1. orthorhombic samarium cuprate (Sm$_{2}$CuO$_{4}$) [Cmce, #64]: r²SCAN+U shear modulus G 59 GPa, elastic modulus 154 GPa
2. orthorhombic Nb$_{8}$V$_{10}$Sn$_{5}$SbH$_{2}$ [Pmmm, #47], (001)-oriented surface: PBEsol surface energy per unit area 1.7 J m-2
3. cubic Ba$_{2}$NiThO$_{6}$ [Fm$\bar{3}$m, #225]: r²SCAN shear modulus G 73 GPa, elastic modulus 187 GPa
4. monoclinic Cd$_{4}$AlPTe$_{4}$ [P2$_{1}$, #4]: r²SCAN+rVV10 volume 31 A^3/atom
5. monoclinic Na$_{4}$SrLa$_{3}$V$_{6}$W$_{2}$O$_{24}$ [C2, #5]: r²SCAN density 6.03 g/cm^3, energy above the convex hull of competing phases 28 meV/atom, cohesive energy (E$_{coh}$) 6.07 eV atom⁻¹, electronic density of states at the Fermi level N(E$_{F}$) 0.12 per eV per atom
6. monoclinic Zr$_{3}$(P$_{2}$S$_{6}$)$_{2}$S$_{2}$ [C2/m, #12]: r²SCAN+rVV10 calculated E$_{gap}$ 0.7 eV
7. GeIr2O5 [P1]: r²SCAN (remark: the magnetic order is undecided) maximum local magnetic moment 0.23 Bohr magnetons, saturation magnetic polarisation J$_{s}$ 0.01 T, modulus of the electron spin polarization P(E$_{F}$) 1 %, energetic preference for ferromagnetism over the lowest-lying alternative ordering -15 meV per magnetic atom
8. triclinic Ag$_{2}$IrWO$_{6}$ [P$\bar{1}$, #2]: r²SCAN density 8.42 g/cm^3, energy above the convex hull of competing phases 55 meV/atom, cohesive energy (E$_{coh}$) 5.00 eV atom⁻¹
9. monoclinic InNbO$_{3}$ [P2$_{1}$/c, #14], without spin polarization: r²SCAN calculated minimum direct band gap 0.87 eV
10. rhombohedral RbLiHfTeO$_{6}$ [R3, #146]: r²SCAN+rVV10 magnetic moment per atom 0.0 μ_B/atom
11. hexagonal Ti$_{4}$GaB$_{6}$ [P$\bar{6}$m2, #187]: the RPA on formation and cohesion (on r²SCAN's orbitals) (remark: from hcp Ti) E$_{f}$ (RPA) -0.94 eV atom⁻¹
12. monoclinic Cu$_{3}$BeFe$_{8}$O$_{16}$ [C2, #5]: r²SCAN+U bulk elastic modulus 180 GPa
13. NiPd6Se4 [P21]: r²SCAN formation energy from the elements -0.3 eV atom⁻¹
14. orthorhombic CuZr$_{2}$N$_{3}$ [Immm, #71]: HSE06 calculated E$_{gap}$ 1.5 eV
15. Mg2O [R-3m]: r²SCAN density 2.68 g/cm^3, energy above the convex hull of competing phases 177 meV/atom, cohesive energy (E$_{coh}$) 3.89 eV atom⁻¹, electronic density of states at the Fermi level N(E$_{F}$) 0.16 per eV per atom
16. SrC2 [I4/mcm]: r²SCAN volume 17 A^3/atom [observed: SrC2 (I4/mmm): volume 19.09 Å³/atom (diffraction)]